DFT results

We ran GGA-PBEsol on the GeBiTe2 (110) surface (P2/m, No. 10) (film 6.2 angstroms in thickness) and found that its work function φ is 4.33 eV.
When an As-for-Te substitution in a sheet of MoTe2 (4.17% As doping) is calculated with GGA-PBE (remark: doubtful), the work function φ is 4.96 eV.
We ran GGA-PBE on an isolated sheet of PTaC2 (remark: doubtful) and found that its work function φ is 5.71 eV.
When an isolated sheet of VSSe (P3m1, No. 156) (thickness of 2 layers) is calculated with DFT-LDA, the work function φ is 5.21 eV.
When the L10 PtPd (101) surface (film 13.5 angstroms in thickness) is calculated with GGA-PBEsol, the work function φ is 5.61 eV.
We ran GGA-PBE on the PdAg2 (100) surface (C2/m, No. 12) (film 6.9 angstroms in thickness) and found that its work function φ is 4.69 eV.
We ran GGA-PBEsol on the (11-20) surface of WN (P63mc) (4.3 Å film) and found that its work function φ is 3.75 eV. Measurements on WN (phase not stated) find a work function of 5 eV (capacitor top electrode material).
When the (001) facet of white tin (Sn) (film 4.0 angstroms in thickness) is calculated with GGA-PBE, the work function φ is 4.38 eV. When Sn (I41/amd) is measured, the work function is 4.42 eV.
We ran r2SCAN+D3(BJ) on the body-centered tetragonal In (001) surface (film 20.2 angstroms in thickness) and found that its work function φ is 4.06 eV. In experiments on In (tetragonal, I4/mmm), the work function is 4.12 eV.
When the TaWN2 (11-20) surface (P-6m2, No. 187) (film 4.3 angstroms in thickness) is calculated with GGA-PBEsol, the work function φ is 4.15 eV.
We ran HSE on an isolated sheet of Si and found that its work function φ is 4.68 eV.
When the (11-20) surface of TaMoN2 (P63/mmc) (7.3 Å film) is calculated with GGA-PBE, the work function φ is 4.02 eV.
We ran GGA-PBE on the TiNiSi (110) surface (F-43m, No. 216) (film 5.9 angstroms in thickness) and found that its work function φ is 4.16 eV.
When the (100) surface of Ti2CO2 (I-4m2) (6.5 Å film) is calculated with GGA-PBEsol, the work function φ is 3.69 eV.
We ran DFT-LDA on an isolated sheet of 1T-FeI2 (thickness of 3 layers) and found that its work function φ is 5.22 eV.
We ran GGA-PBE on the Hf2MnCo (110) surface (P4/mmm, No. 123) (film 4.4 angstroms in thickness) (remark: doubtful) and found that its work function φ is 3.93 eV.
When the LaCuSbO (101) surface (P4/nmm, No. 129) (film 7.6 angstroms in thickness) is calculated with GGA-PBE, the work function φ is 2.51 eV.
When the HfTaO4 (101) surface (P4/mmm, No. 123) (film 11.5 angstroms in thickness) is calculated with GGA-PBEsol, the work function φ is 3.26 eV.
When the tetragonal rutile VO2 (100) surface (film 9.1 angstroms in thickness) is calculated with GGA-PBEsol, the work function φ is 5.74 eV. Experimentally, VO2 (P21/c) has a work function of 4.81 eV.
We ran DFT-LDA on the (001) facet of lautite (CuAsS) (film 10.7 angstroms in thickness) and found that its work function φ is 4.92 eV.
We ran GGA-PBEsol on the marcasite-type RuP2 (100) surface (film 10.2 angstroms in thickness) and found that its work function φ is 4.99 eV.
We ran GGA-PBE on the (11-20) surface of LuSi2 (P6/mmm) (4.1 Å film) and found that its work function φ is 4.49 eV.
We ran r²SCAN on the CoSn2 (101) surface (I4/mcm, No. 140) (film 4.1 angstroms in thickness) and found that its work function φ is 4.49 eV.
When the TiCuAl (11-20) surface (P3m1, No. 156) (film 5.6 angstroms in thickness) is calculated with GGA-PBE, the work function φ is 3.73 eV.
When the HfTiSi2 (010) surface (P21/m, No. 11) (film 3.7 angstroms in thickness) is calculated with GGA-PBE (remark: doubtful), the work function φ is 4.22 eV.
When the MoPt2 (010) surface (Immm, No. 71) (film 7.9 angstroms in thickness) is calculated with GGA-PBEsol, the work function φ is 4.99 eV.
We ran GGA-PBEsol on the Sc2In2AlN5 (100) surface (C2/m, No. 12) (film 9.1 angstroms in thickness) and found that its work function φ is 5.06 eV.
When the LiTiO2 (100) surface (I41/amd, No. 141) (film 10.2 angstroms in thickness) is calculated with GGA-PBEsol, the work function φ is 2.24 eV.
When the (0001) surface of Al2Cu (P-3m1) (18.7 Å film) is calculated with GGA-PBE, the work function φ is 4.22 eV.
When the HfTaNbC3 (010) surface (Imm2, No. 44) (film 4.5 angstroms in thickness) is calculated with rev-vdW-DF2, the work function φ is 3.58 eV.
We ran revPBE on an isolated sheet of LaI2 (I4/mmm, No. 139) (thickness of 2 layers) and found that its work function φ is 3.91 eV.
We ran GGA-PBE on a thin film exposing the (001) face of TiC (~11 Å thick, outermost Ti replaced by V) and found that its work function φ is 4.21 eV.